Computed values

trigonal CsTa3O6(SeO3)2 (#164) / DFT-PBE / cell parameter a: 5.595 Å / c-axis length: 11.003 Å [experiment: a = 5.515, c = 10.571 Å (293 K, diffraction)]
spinel cadmium indate (#227), structure from r2SCAN relaxation / G0W0 and the Wannier-Mott model, for the lowest exciton, which may be dark or indirect (remark: with the binding by the Wannier–Mott model) / theoretical optical band gap: 2.61 eV
ferroelectric LiTaO3 (R3c) / HSE06+D3 / atomic volume: 10 Å^3/atom [experiment: volume = 10.57 Å³/atom (293 K, diffraction)]
MgTe2O5 (Pbcn) / B3LYP (remark: of the electrons alone, at long wavelengths) / index of refraction: 1.95 / birefringence magnitude: 0.0961